First-principles data

Within GGA-PBEsol, triclinic ordered LaSe$_{0.75}$S$_{1.25}$ (space group P1, triclinic) is found to have an average volume per atom of 23.2 A^3/atom.
rhombohedral Ag$_{2}$Al$_{3}$ (space group R$\bar{3}$m, rhombohedral) was studied in r²SCAN, where its average volume per atom equals 16.4 A^3/atom.
Within GGA-PBEsol, monoclinic PdGa$_{3}$Sn (space group P2$_{1}$/m, monoclinic) is found to have an average volume per atom of 18.3 A^3/atom.
Within optB88-vdW, orthorhombic Rb$_{2}$GeClIBr$_{2}$ (space group Immm, orthorhombic) is found to have an average volume per atom of 37.9 A^3/atom.
Within r²SCAN, cubic W$_{4}$Ta$_{7}$Mo$_{5}$ (space group P$\bar{4}$3m, cubic) is found to have an average volume per atom of 16.6 A^3/atom.
monoclinic K$_{4}$CuAgSb$_{2}$ (space group C2/m, monoclinic) was studied in SOGGA, where its average volume per atom equals 32.0 A^3/atom.
Experiment gives SrAuBi (P63/mmc) a volume of 28.80 Å³/atom (diffraction). Within HSE, cubic SrAuBi (space group F$\bar{4}$3m, cubic) is found to have an average volume per atom of 30.2 A^3/atom.
V6IrAu (space group Pm-3) was studied in PET-OMat-S (machine-learned potential), where its average volume per atom equals 14.0 A^3/atom.
Within r²SCAN, monoclinic WMoNbC$_{3}$ (space group Pm, monoclinic) is found to have an average volume per atom of 10.8 A^3/atom.
orthorhombic Ba$_{2}$Mg$_{2}$PbGe (space group Imma, orthorhombic) was studied in optB88-vdW, where its average volume per atom equals 31.6 A^3/atom.
Li2MgNi3H9 (space group P-3m1) was studied in r²SCAN, where its average volume per atom equals 6.8 A^3/atom.
rhombohedral Zr$_{2}$Ta$_{3}$Fe (space group R$\bar{3}$m, rhombohedral) was studied in MACE-MPA-0 (machine-learned potential), where its average volume per atom equals 18.5 A^3/atom.